Calculated properties

Hf2ZrN4 in Cmcm by HSE06 => cell volume per atom 11.8 Å³ per atom
Rb5ClI4 in Immm by r2SCAN => cell volume per atom 47.7 Å³ per atom
AlNi₆Ta in P4/mmm by PET-OMat-S (machine-learned potential) => cell volume per atom 11.8 Å³ per atom
TiSc₄N₅ in I4/mmm by PBEsol => cell volume per atom 10.7 Å³ per atom
NaKCsP in P3̄m1 by HSE06 => cell volume per atom 36.8 Å³ per atom
SnZn₂Au₈ in C2/m by SevenNet-l3i5 (machine-learned potential) => cell volume per atom 18.1 Å³ per atom
Sn₃PbTe₄ in Cmmm by PET-OMAD-S (machine-learned potential) => cell volume per atom 31.6 Å³ per atom
InAlGaPdIr₂Ta₃ in Pm by r2SCAN => cell volume per atom 16.2 Å³ per atom
ordered Cd₀.₂Hg₀.₄Zn₀.₄S in Cm by r2SCAN => cell volume per atom 23.1 Å³ per atom
SrMg5SeS5 in P1 by r2SCAN => cell volume per atom 19.7 Å³ per atom
CuPd₂Zr in I4/mmm by r2SCAN => cell volume per atom 15.5 Å³ per atom
fluorite-type titanium hydride by LDA => cell volume per atom 6.8 Å³ per atom [measured: volume 7.25 Å³/atom (diffraction)]
CdZn₂Be₂SSe₄ in Imm2 by HSE06 => cell volume per atom 20.9 Å³ per atom
CaRhZn2 in Cmcm by r²SCAN+SOC => cell volume per atom 18.7 Å³ per atom
YGa4ScN6 in C2/m by PBEsol => cell volume per atom 10.6 Å³ per atom
Al₆RhCo₂Ru₃ in Cmmm by SG4 => cell volume per atom 12.6 Å³ per atom
Mg2Sc2Ni in Fmmm by PBEsol => cell volume per atom 19.8 Å³ per atom
Ba2Ag4BiAs3 in P-4m2 by PBEsol => cell volume per atom 23.8 Å³ per atom
MnMg₁₃ in C2/m by PET-OMat-S (machine-learned potential) (remark: not the ground state) => cell volume per atom 22.2 Å³ per atom
ordered Zr₀.₅Ti₀.₅CoGe in Cm by PET-OMat-S (machine-learned potential) => cell volume per atom 15.0 Å³ per atom
ordered Hg₀.₂Zn₀.₄Cd₀.₄S₀.₂Te₀.₈ in C2 by PET-OMat-S+D3(BJ) (machine-learned potential) => cell volume per atom 29.8 Å³ per atom
Al3Ga3N5P in P1 by HSE06 => cell volume per atom 12.2 Å³ per atom
ordered SrPd₂In₀.₅Ga₀.₅ in C2/c by PET-OMat-S (machine-learned potential) => cell volume per atom 23.6 Å³ per atom
half-Heusler TiIrAs in F-43m by HSE06 => cell volume per atom 16.9 Å³ per atom
Hg₃SeTe₂ in Imm2 by PBEsol => cell volume per atom 32.5 Å³ per atom
SnCo3Ge2 in P6/mmm by r2SCAN => cell volume per atom 14.3 Å³ per atom
Sn₄Au₂Ni in C2/m by PBEsol => cell volume per atom 21.4 Å³ per atom
SnAu₂Mg in Fm3̄m by r2SCAN => cell volume per atom 19.4 Å³ per atom
ordered KI₁.₅Br₀.₅ in C2/m by PBEsol => cell volume per atom 49.6 Å³ per atom
Ga₂CuPSe₂ in I4̄m2 by PET-OMAD-S (machine-learned potential) => cell volume per atom 21.0 Å³ per atom
AgPtAu2Al4 in P21 by PBEsol (remark: doubtful: it relaxed to a cell whose proportions differ from the given one's by over 8%) => cell volume per atom 16.6 Å³ per atom
IrMn₃Hf₄ in Pmmm by r2SCAN => cell volume per atom 16.1 Å³ per atom